Simulation summary

PBEsol predicts that MoGeSi in I4mm (biaxial ε∥ = +1%, (001) plane) has a lattice constant a of 3.278 Å, a lattice constant c of 7.980 Å, a density of 7.616 g/cm³, a mean distance to the nearest neighbour of 2.618 Å, a shortest distance from Si to its first shell of neighbours of 2.606 Å and a longest distance from Si to its first shell of neighbours of 2.722 Å.
PBEsol predicts that tantalum vanadium oxide (TaVO5) in Cm (+3% strain applied along the [100] axis) has a volume of 13.0 Å³/atom. Experiment gives unstrained TaVO5 (Pnma) a volume of 16.19 Å³/atom (diffraction).
GW (G0W0@PBEsol) predicts that 3R-MoS2 in R3m (at 2 GPa) has a calculated smallest direct gap of 2.312 eV.
rSCAN gives hcp Ni in P6_3/mmc a density of states within about 0.2 eV of the Fermi level of 1.864 states/eV per atom, a spin polarisation near the Fermi level of -85.26 % and a largest spin moment on one atom of 0.732 μB. When Ni (fcc, Fm-3m) is measured, the ordered moment is 0.6 μB (for Ni, 0 K, neutron diffraction).
PBE gives silver indium oxide (AgInO2) in R-3m (cell parameters taken from NaInO2) a calculated band gap of 0.00 eV. As measured, unstrained AgInO2 (3-layer polytype, R-3m) has a band gap of 2.1 eV (powder, diffuse reflectance).
LDA predicts that ilmenite NaSbO3 (biaxial ε∥ = +0.5%, (0001) plane) has a mean electron mass of 0.37 m_e.
rSCAN gives intermetallic Fe4Co in R-3m (biaxial ε∥ = -1.2%, (0001) plane) (remark: doubtful) a calculated band gap of 0.00 eV.
GLLB-SC predicts that ordered Ga0.25Al0.75As0.25Sb0.75 in Cm (biaxial ε∥ = -1%, (100) plane) has a calculated band gap of 1.14 eV.
LDA gives ordered Mg2Sn0.5Si0.5O4 in F-43m a bulk modulus of 165 GPa.
PBEsol gives titanium bismuth iron oxide (TiBiFe2O6) in R3 (biaxial ε∥ = +2%, (0001) plane) a strain normal to the (0001) plane of -2.476 %.
B3LYP predicts that rutile TiO2 in P4_2/mnm (strained +1.5% in shear between [100] and [001]) has a calculated smallest direct gap of 3.654 eV. In experiments on unstrained TiO2 (rutile, P42/mnm), the smallest direct gap is 3.2 eV.
HSE06@PBE gives ordered In0.5Ga0.5S0.125Se0.875 in P3m1 (biaxial ε∥ = -1.5%, (0001) plane) a calculated smallest direct gap of 1.508 eV.